Computed values

Within mBEEF, lead replacing magnesium (next to 9 In and 3 Mg) in In3Mg4 (P6_3/m, no. 176) (1-in-16 replacement) is found to have a density of states within about 0.4 eV of the Fermi energy of 0.426 states/eV per atom.

Within revM11, Zn3Cd2S4Se (P1) is found to have a computed bandgap energy of 7.15 eV.

O8Ta2Zn3 (C2/c, no. 15) was studied in DSH, where its computed largest eigenvalue gap in the neighborhood of the Fermi level equals 6.662 eV and its computed HOMO-LUMO energy gap ΔEHL equals 6.662 eV. In experiments on it, the band gap is 4.5 eV (powder, UV-Vis diffuse reflectance).

Within DFT (r2SCAN), a (100) film of InAl2P2As (about 8 Å thick (on the ordered crystal's own axes)) is found to have a VBM depth below vacuum of 5.65 eV.

Within r2SCAN+rVV10, cobalt replacing gallium (6-fold site) in a sheet of Ga2S3 (1-in-16 replacement) is found to have a computed largest eigenvalue gap in the neighborhood of the Fermi level of 1.885 eV and a computed HOMO-LUMO energy gap ΔEHL of 1.885 eV.

Within TM, Al substituting for Zn (next to 4 Hf, 4 Y and 3 Zn) in Y2Hf3Zn2 (R3m) (1 in 8) is found to have a density of states within about 0.4 eV of the Fermi energy of 0.718 states/eV per atom.

Within DFT (PBEsol), AgLaMgSi2 (I-4m2, no. 119) is found to have a formation energy of -0.52 eV/atom.

Within v2-sregTM, BaPd2Au (R-3m) is found to have a density of states within about 0.2 eV of the Fermi energy of 0.369 states/eV per atom and a mean magnitude of the group velocity on the Fermi surface of 7.704 10⁵ m/s.

AgHS (Aem2, no. 39) was studied in rVV10, where its electron band mass equals 0.56 m_e.

Within WC, a neutral iodine-site vacancy in a sheet of I6InY (32-atom cell, μi = μi(pure element)) (remark: doubtful: it includes the strain energy of another functional's geometry) is found to have a formation energy of 2.05 eV.

Mo substituting for I (site 1 of 2) in RbAuI4O12 (C2) (1 in 8) was studied in DFT (LDA) (remark: doubtful: it includes the strain energy of another functional's geometry), where its energy of substitution equals -5.39 eV.

A (010) slab of F3In2 (C2/m, no. 12) (t_film = 8.6 Å) was studied in DFT (PBEsol), where its VBM depth below vacuum equals 5.11 eV.

LaIr2Al2 (P4/nmm) was studied in PET-OMat-S (machine-learned potential), where its stiffness matrix element C44 equals 30.16 GPa, its VRH Poisson's ratio equals 0.374, its longitudinal sound speed in the polycrystalline material equals 4.154 km s⁻¹, its transverse acoustic velocity vT in polycrystalline form equals 1.865 km s⁻¹ and its Debye temperature (elastic) equals 234.1 K.

A (010) slab of CLa6O5 (C2/m, no. 12) (t_film = 5.5 Å) was studied in r2SCAN+D3(BJ)-ATM, where its computed bandgap energy equals 0.00 eV.

Zinc replacing copper in CuF5Hg (C2/m, no. 12) (1-in-4 replacement) was studied in DFT (r2SCAN), where its cell parameter a equals 7.610 Å, its b-axis lattice constant equals 8.019 Å, its length of lattice vector c equals 3.822 Å, its mean dopant-site bond length (CN = 6) equals 1.974 Å and its change in average atomic volume equals 0.296 %.

Pt substituting for Hf (12-fold site) in Hf5Te4 (I4/m) (4% Pt) was studied in rev-vdW-DF2, where its density of states within about 0.4 eV of the Fermi energy equals 0.559 states/eV per atom.